Calculated properties

Task: estimate the PET-OMat-S (machine-learned potential) result for Li$_{4}$GeO$_{4}$ [P$\bar{1}$] (-1% biaxial strain in the (001) plane).
Answer: cell volume per atom 10.0 Å^3/atom
In the lab, unstrained Li4GeO4 (Cmcm) shows a volume of 9.60 Å³/atom (diffraction).

Q: What does GGA-PBEsol give for Co7Ni [Pmm2] (+0.75% biaxial strain in the (001) plane)?
A: The cell volume per atom is 10.4 Å^3/atom.

Q: What does PET-OMat-S (machine-learned potential) give for ZrO2 [P42/nmc] (-3% uniaxial strain along [001])?
A: The cell volume per atom is 11.3 Å^3/atom.
Experiment gives unstrained ZrO2 (P42/nmc) a volume of 11.13 Å³/atom (diffraction).

Task: estimate the DFT-LDA result for Zr$_{2}$CN [P4/mmm] (-3% uniaxial strain along [001]).
Answer: cell volume per atom 11.8 Å^3/atom

Q: What does PET-OMat-S (machine-learned potential) give for PtNi3Si8 [Cmmm]?
A: The cell volume per atom is 14.1 Å^3/atom.

Task: estimate the PET-OMAD-S (machine-learned potential) result for thortveitite-type In$_{2}$Ge$_{2}$O$_{7}$ [C2/m] (at 10 GPa).
Answer: cell volume per atom 12.1 Å^3/atom
In experiments on In2Ge2O7 (C2/m) at ambient pressure, the volume is 12.54 Å³/atom (diffraction).

Task: estimate the PET-OMat-S (machine-learned potential) result for ScAlN2 [R3m] (+0.75% biaxial strain in the (10-10) plane).
Answer: cell volume per atom 12.8 Å^3/atom

Q: What does SevenNet-0 (machine-learned potential) give for SnGe$_{9}$ [R3m] (-3.6% uniaxial strain along [1-100])?
A: The cell volume per atom is 24.8 Å^3/atom.

Task: estimate the GGA-PBEsol result for SnSe$_{2}$ [P6$_{2}$22].
Answer: cell volume per atom 42.2 Å^3/atom
In experiments on SnSe2 (P-3m1), the volume is 25.73 Å³/atom (diffraction).

Task: estimate the DFT-LDA result for TaSe$_{2}$ [R$\bar{3}$m].
Answer: cell volume per atom 20.9 Å^3/atom
As measured, TaSe2 (P63/mmc) has a volume of 21.67 Å³/atom (diffraction).

Task: estimate the r²SCAN result for Mg$_{2}$CdZnO$_{4}$ [Pm] (+0.8% biaxial strain in the (001) plane).
Answer: cell volume per atom 12.9 Å^3/atom

Q: What does GGA-PBE give for Sn$_{4}$SeTe$_{3}$ [P4/mmm] (-1.5% biaxial strain in the (001) plane)?
A: The cell volume per atom is 31.1 Å^3/atom.

Task: estimate the DFT-LDA result for Ga$_{2}$SbF [P$\bar{6}$m2].
Answer: cell volume per atom 22.9 Å^3/atom

Q: What does GGA-PBEsol give for KScSn2O6 [P4/mmm]?
A: The cell volume per atom is 12.8 Å^3/atom.

Task: estimate the PET-OMAD-S (machine-learned potential) result for In$_{2}$Ga$_{5}$AlP$_{8}$ [P3m1] (+3% uniaxial strain along [1-100]).
Answer: cell volume per atom 21.8 Å^3/atom

Task: estimate the PET-OMat-S (machine-learned potential) result for HfMo$_{2}$N$_{3}$ [P$\bar{6}$m2] (-1.5% biaxial strain in the (10-10) plane).
Answer: cell volume per atom 10.5 Å^3/atom

Task: estimate the CHGNet 0.3.0 (machine-learned potential) result for vacancy-ordered double perovskite Cs2PtCl6 [Fm-3m] (+1.5% biaxial strain in the (001) plane).
Answer: cell volume per atom 32.1 Å^3/atom
In the lab, unstrained Cs2PtCl6 (Fm-3m) shows a volume of 29.35 Å³/atom (diffraction).

Task: estimate the PET-OMat-S (machine-learned potential) result for Zn$_{2}$SSe [P3m1] (+3% biaxial strain in the (0001) plane).
Answer: cell volume per atom 22.8 Å^3/atom

Task: estimate the PET-OMat-S (machine-learned potential) result for PdPb$_{2}$ [I4/mcm] (+1.5% uniaxial strain along [001]).
Answer: cell volume per atom 24.6 Å^3/atom
In the lab, unstrained PdPb2 (I4/mcm) shows a volume of 22.95 Å³/atom (diffraction).

Task: estimate the SevenNet-l3i5 (machine-learned potential) result for V3Zn [Pmm2] (remark: doubtful: it relaxed to a cell whose proportions differ from the given one's by over 8%).
Answer: cell volume per atom 14.0 Å^3/atom

Task: estimate the rigid-ion Morse (force field) result for Ba2ZrSnO6 [P4/mmm].
Answer: cell volume per atom 14.4 Å^3/atom

Task: estimate the GGA-PBEsol result for NiSi [Pmmn] (+2.4% biaxial strain in the (010) plane).
Answer: cell volume per atom 11.5 Å^3/atom
In experiments on unstrained NiSi (Pnma), the volume is 12.10 Å³/atom (diffraction).

Task: estimate the GGA-PBEsol result for K2PbGeO4 [C2].
Answer: cell volume per atom 17.6 Å^3/atom

Q: What does GFN1-xTB (tight binding) give for InGaP2 [P-4m2]?
A: The cell volume per atom is 24.1 Å^3/atom.

Q: What does PET-MAD-S 1.6 (machine-learned potential) give for ZrTiO4 [Cm] (+1.2% biaxial strain in the (010) plane)?
A: The cell volume per atom is 13.6 Å^3/atom.

Q: What does vdW-DF-C09 give for Fe3Co [P4/mmm]?
A: The cell volume per atom is 11.1 Å^3/atom.

Q: What does GFN1-xTB (tight binding) give for B2NP [P3m1]?
A: The cell volume per atom is 9.0 Å^3/atom.

Task: estimate the MACE-MPA-0 (machine-learned potential) result for Ni$_{3}$Cu$_{3}$Sn$_{2}$ [Pmm2].
Answer: cell volume per atom 13.6 Å^3/atom

Task: estimate the PET-OMat-S (machine-learned potential) result for Ta$_{4}$GeC$_{3}$ [P$\bar{4}$3m].
Answer: cell volume per atom 16.4 Å^3/atom

Q: What does PET-OMat-S (machine-learned potential) give for Pt$_{7}$Cu [Fm$\bar{3}$m]?
A: The cell volume per atom is 15.2 Å^3/atom.
When it is measured, the volume is 14.77 Å³/atom (diffraction).

Task: estimate the rigid-ion Morse (force field) result for SnO$_{2}$ [C2].
Answer: cell volume per atom 31.9 Å^3/atom
In experiments on SnO2 (P42/mnm), the volume is 11.92 Å³/atom (diffraction).

Q: What does GGA-PBE give for Hg$_{2}$ZnS$_{2}$Se [I$\bar{4}$m2]?
A: The cell volume per atom is 25.8 Å^3/atom.